Simulation summary

MgSSnTe (P4/mmm, tetragonal), at p = 1 GPa by PET-OMat-S (machine-learned potential) → cell volume per atom 25.6 Å^3/atom
C₄TaTi₃ (P4̄3m, cubic) by PET-OMat-S (machine-learned potential) → cell volume per atom 13.5 Å^3/atom
CdS₄Zn₃ (P3m1, trigonal), under biaxial strain of +0.75% in the (101̄0) plane by PBE → cell volume per atom 21.7 Å^3/atom
delafossite CuO₂Sc (R3̄m, rhombohedral) by MACE-MPA-0 (machine-learned potential) → cell volume per atom 13.1 Å^3/atom; vs observed: volume 12.75 Å³/atom (diffraction)
Ba₂InSbSe₅ (Cmc2₁, orthorhombic), uniaxial [001] strain of +1.5% by SevenNet-0+D3(BJ) (machine-learned potential) → cell volume per atom 30.0 Å^3/atom; vs observed: unstrained Ba2InSbSe5 (Cmc21): volume 29.56 Å³/atom (153 K, diffraction)
MgO₄Zn₃ (P3m1, trigonal) by rigid-ion Morse (force field) → cell volume per atom 11.7 Å^3/atom
GeSi2C2 (R3m), at 1 GPa by rev-vdW-DF2 → cell volume per atom 12.6 Å^3/atom
HSi₃Y₅ (P6₃/mcm, hexagonal) by PBE → cell volume per atom 21.6 Å^3/atom